{"compound": "InGa2Al2N5", "space_group": "#160", "method": "r2SCAN meta-GGA", "volume per atom [Å³ per atom]": 11.8}
{"compound": "TaMn3Zn4", "space_group": "Cmmm", "system": "+0.75% biaxial strain in the (100) plane", "method": "DFT (PBEsol)", "volume per atom [Å³ per atom]": 13.5}
{"compound": "CoFe2Ni", "space_group": "#123", "method": "EAM (force field)", "volume per atom [Å³ per atom]": 11.4}
{"compound": "InTe", "space_group": "#12", "lab value": "InTe (tetragonal, I4/mcm): electron mass = 0.09 m_e", "method": "rSCAN", "effective mass of electrons [m0]": 0.10}
{"compound": "NiFe", "space_group": "#129", "system": "optimized starting from the Cmma phase", "method": "DFT (PBE)", "formation energy [eV/atom]": -0.02}
{"compound": "SnS2", "space_group": "#227", "lab value": "SnS2 (P-3m1): formation enthalpy = -167 kJ/mol (298 K)", "method": "DFT-LDA", "formation energy [eV/atom]": -0.49}
{"compound": "Ga2NP", "space_group": "R3m", "method": "MACE-MPA-0 (machine-learned potential)", "formation energy [eV/atom]": -0.22}
{"compound": "HTlO2", "space_group": "#205", "method": "LAK", "volume per atom [Å³ per atom]": 10.9}
{"compound": "Ge3N4", "space_group": "#227", "system": "lattice fixed to that of Si3N4", "method": "HSE06@PBE", "calculated electronic band gap [eV]": 4.09}
{"compound": "SrTaNO2", "space_group": "#25", "method": "DFT (PBE)", "remark": "doubtful: it includes the strain energy of another functional's geometry", "total energy with respect to the I4/mcm structure [meV per atom]": 15.88}
{"compound": "Ti5Al2C3", "space_group": "#166", "lab value": "a = 3.064, c = 48.23 Å (powder, X-ray diffraction)", "method": "DFT-LDA", "a-axis lattice constant [angstrom]": 3.023, "unit-cell parameter c [angstrom]": 47.73, "mass per unit volume [g/cm^3]": 4.343, "average nearest-neighbour interatomic distance [angstrom]": 2.224, "shortest C nearest-neighbour distance [angstrom]": 2.042, "longest C–neighbour distance in the first coordination sphere [angstrom]": 2.159}
{"compound": "Al2SnO5", "space_group": "P-1", "method": "DFT (PBE)", "hole effective mass (harmonic mean over directions) [m0]": 2.439}
{"compound": "TaWMo2N2", "space_group": "#11", "system": "+3% [100] uniaxial strain", "method": "DFT (PBEsol)", "a-axis lattice constant [angstrom]": 6.271, "cell length b [angstrom]": 3.009, "unit-cell parameter c [angstrom]": 7.694, "mass per unit volume [g/cm^3]": 13.37, "average nearest-neighbour interatomic distance [angstrom]": 2.140, "shortest W nearest-neighbour distance [angstrom]": 2.175}
{"compound": "NaLiSbNbO6", "space_group": "#146", "method": "r2SCAN meta-GGA", "volume per atom [Å³ per atom]": 11.1}
{"compound": "InBiTe", "space_group": "#156", "method": "DFT (PBE)", "calculated electronic band gap [eV]": 0.00}
{"compound": "CuPtInPb", "space_group": "#216", "method": "DFT (PBEsol)", "mass per unit volume [g/cm^3]": 12.92, "average nearest-neighbour interatomic distance [angstrom]": 2.894, "a-axis lattice constant [angstrom]": 6.683, "average of the 8 shortest interatomic distances from the Cu site [angstrom]": 2.894}
{"compound": "Mg5S4Se", "space_group": "R3m", "method": "MACE-MPA-0 (machine-learned potential)", "B0 [GPa]": 53}
{"compound": "Ag3Cu2NiSn2", "space_group": "Pm", "method": "DFT (PBEsol)", "volume per atom [Å³ per atom]": 15.8}
{"compound": "HfTiO4", "space_group": "#26", "system": "+0.75% isotropic strain within the (100) plane", "method": "r2SCAN+D3(BJ)-ATM", "effective mass of electrons [m0]": 1.62}
{"compound": "TiSiO4", "space_group": "#51", "system": "+2.25% isotropic strain within the (001) plane", "method": "PW91", "calculated electronic band gap [eV]": 3.27}
{"compound": "Sr2ZrTiO6", "space_group": "#123", "method": "DFT-LDA", "calculated electronic band gap [eV]": 1.82}
{"compound": "SrCaTi2O6", "space_group": "#123", "method": "DFT (PBEsol)", "volume per atom [Å³ per atom]": 11.6}
{"compound": "Ag12Sn3Sb", "space_group": "#25", "system": "-3% [100] uniaxial strain", "method": "r2SCAN meta-GGA", "a-axis lattice constant [angstrom]": 4.656, "cell length b [angstrom]": 6.158, "unit-cell parameter c [angstrom]": 10.53, "mass per unit volume [g/cm^3]": 9.746, "average nearest-neighbour interatomic distance [angstrom]": 2.908, "shortest Ag nearest-neighbour distance [angstrom]": 2.890}
{"compound": "RuCo2Si6", "space_group": "#164", "method": "DFT (PBEsol)", "formation energy [eV/atom]": -0.48}
{"compound": "CoZn2V2O8", "space_group": "#15", "method": "PBE+U", "volume per atom [Å³ per atom]": 10.6}
{"compound": "CoCu3Al4", "space_group": "#156", "method": "DFT (PBE)", "density of states N(E) averaged over approximately EF ± 0.2 eV [states/eV per atom]": 0.530, "spin polarization near EF [%]": -23.24, "max. atomic spin moment ms [μB]": 1.050}
{"compound": "K2AgFeH6", "space_group": "#123", "method": "DFT (PBEsol)", "formation energy [eV/atom]": -0.09}
{"compound": "Ti2VCN2", "space_group": "#44", "method": "DFT (PBEsol)", "formation energy [eV/atom]": -1.44}
{"compound": "LiBaP", "space_group": "#189", "method": "PET-OMat-S (machine-learned potential)", "volume per atom [Å³ per atom]": 26.2}
{"compound": "Ga3AlO6", "space_group": "#146", "method": "PET-OMat-S (machine-learned potential)", "volume per atom [Å³ per atom]": 9.7}
{"compound": "NiCu", "space_group": "#12", "system": "[001]–[010] shear strain: +1.2%", "method": "MACE-MPA-0 (machine-learned potential)", "energy relative to the unstrained structure [meV per atom]": 0.400, "σ_shear [GPa]": 0.936}
{"compound": "InGa5As6", "space_group": "#156", "method": "DFT (PBEsol)", "B0 [GPa]": 64}